First-principles data

InCu7O4 (P2/m) by SevenNet-0+D3(BJ) (machine-learned potential) (remark: doubtful: it relaxed to a cell whose proportions differ from the given one's by over 8%) -> V/N 13.1 A^3/atom
rhombohedral Na2Li2SSe (R3m) by SevenNet-0 (machine-learned potential) -> V/N 21.5 A^3/atom
trigonal Si8Ge3C3Sn2 (P3m1), ε_[0001] = -1%, uniaxial by PET-OMat-S (machine-learned potential) -> V/N 18.6 A^3/atom
orthorhombic PbSnSSe (Amm2), ε_[100] = -0.8%, uniaxial by rev-vdW-DF2 -> V/N 26.5 A^3/atom
tetragonal Ba2TiSnO6 (P4/mmm), ε_[001] = -1.2%, uniaxial by PET-MAD-S 1.6 (machine-learned potential) -> V/N 13.4 A^3/atom
hexagonal GaSn (P6_3/mmc) by r2SCAN -> V/N 24.0 A^3/atom
monoclinic YSc3AlN5 (Cm) by r2SCAN -> V/N 11.6 A^3/atom
NaCl-type LaTe by PET-MAD-S 1.6 (machine-learned potential) -> V/N 33.5 A^3/atom; vs measured: volume = 33.32 Å³/atom (diffraction)
tetragonal In2GaP2Sb (I4mm) by PBE -> V/N 22.9 A^3/atom
monoclinic SnSi2O6 (C2) by CHGNet 0.3.0 (machine-learned potential) -> V/N 15.7 A^3/atom
2H-AlN, ε_[11-20] = +0.75%, uniaxial by PBEsol -> V/N 10.5 A^3/atom; vs measured: unstrained AlN (P63mc): volume = 10.43 Å³/atom (diffraction)
cubic Ba2ZnMoO6 (Fm-3m), under an applied pressure of 4 GPa by PET-MAD-S 1.6+D3(BJ) (machine-learned potential) -> V/N 12.8 A^3/atom
cubic Pb2ZrSnO6 (Fm-3m) by PBE -> V/N 14.3 A^3/atom
trigonal Sn2Ge5Si5 (P3m1) by PBE -> V/N 24.3 A^3/atom
rhombohedral CdZn3S3Se (R3m) by PET-OMat-S (machine-learned potential) -> V/N 22.4 A^3/atom
In4TeSe2S (P3m1) by LDA -> V/N 29.0 A^3/atom